Zn2FeInO5 in No. 194 | r2SCAN+U | heat of formation -1.76 eV atom⁻¹
LiBeSi3N5 in No. 8 | r2SCAN | heat of formation -1.27 eV atom⁻¹
MgMoO4 in F-43m | r2SCAN+U | heat of formation -2.33 eV atom⁻¹ [experiment: MgMoO4 (C2/m): formation enthalpy = -2.466 eV/atom (298 K, EMF)]
BaAg2SnS4 in I222 | r2SCAN+rVV10 | heat of formation -0.93 eV atom⁻¹
RhSCl in No. 11 | r2SCAN+rVV10 | heat of formation -0.78 eV atom⁻¹
cubic lithium sulfide | r2SCANh | heat of formation -1.53 eV atom⁻¹ [experiment: formation enthalpy = -441.4 kJ/mol (298 K)]
SrBiAs2 in No. 12 | r2SCAN | heat of formation -0.61 eV atom⁻¹
LiAu3As2 in No. 8, NM calculation | r2SCAN | heat of formation -0.14 eV atom⁻¹
Ni3SiH in No. 221 | r2SCAN | heat of formation -0.30 eV atom⁻¹
UNpSe5 in P42mc | PBE | heat of formation -1.00 eV atom⁻¹
NiBi2 in No. 12 | PBEsol | heat of formation -0.07 eV atom⁻¹
Ti5B4N3 in No. 164 | PBE | heat of formation -1.36 eV atom⁻¹
NaLi5F6 in No. 164 | HSE06 | heat of formation -3.00 eV atom⁻¹
lithium manganese borate (LiMnBO3) in No. 2 | r2SCAN+U | heat of formation -2.43 eV atom⁻¹
LiCu3ZrS4 in No. 215 | HSE06 | heat of formation -0.98 eV atom⁻¹
Cs4Cu2Cd5Se8 in No. 23 | r2SCAN+rVV10 | heat of formation -0.92 eV atom⁻¹